First-principles data

MoAl12 (Im-3) | r2SCAN meta-GGA | volume: 16.5 Å³/atom
rhombohedral copper monosulfide (R3m) | DFT (PBEsol) | volume: 16.3 Å³/atom [observed: CuS (P63/mmc): volume 16.96 Å³/atom (295 K, diffraction)]
NaLuGeO4 (Pnma) | r2SCAN meta-GGA | volume: 13.3 Å³/atom
tetragonal CsLi$_{2}$PbCl$_{5}$ (P4/mmm) | r2SCAN+rVV10 | volume: 24.8 Å³/atom
orthorhombic Li$_{4}$NiNCl$_{2}$ (Immm) | r2SCAN meta-GGA | volume: 15.5 Å³/atom
rhombohedral AsTeI (R3m) | r2SCAN+rVV10 | volume: 32.2 Å³/atom
rhombohedral molybdenum trifluoride (R$\bar{3}$c) | r2SCAN+U | volume: 14.2 Å³/atom [observed: volume 14.10 Å³/atom (diffraction)]
CsPbSn4 (P6/mmm) | r2SCAN+rVV10 | volume: 33.8 Å³/atom
trigonal Cu$_{2}$IBr (P3m1) | r2SCAN+D4 | volume: 24.3 Å³/atom
tetragonal Rh$_{2}$Ag$_{5}$AlSi$_{2}$ (P4/mmm) | r2SCAN meta-GGA | volume: 15.4 Å³/atom
orthorhombic BaBe$_{2}$Si$_{2}$O$_{7}$ (Pmn2$_{1}$) | r2SCAN meta-GGA | volume: 11.2 Å³/atom [observed: volume 11.17 Å³/atom (diffraction)]
rhombohedral Nb$_{2}$CN (R$\bar{3}$m) | r2SCAN meta-GGA | volume: 11.0 Å³/atom
orthorhombic strontium azide (Ccce) | r2SCAN meta-GGA | volume: 15.1 Å³/atom
BaIn6Ge2 (P4/mmm) | r2SCAN meta-GGA | volume: 26.9 Å³/atom
trigonal BaCaLaH$_{7}$ (P3m1) | r2SCAN meta-GGA | volume: 14.4 Å³/atom
tetragonal LiBeN (P4/nmm) | r2SCAN meta-GGA | volume: 7.2 Å³/atom [observed: LiBeN (P21/c): volume 8.58 Å³/atom (diffraction)]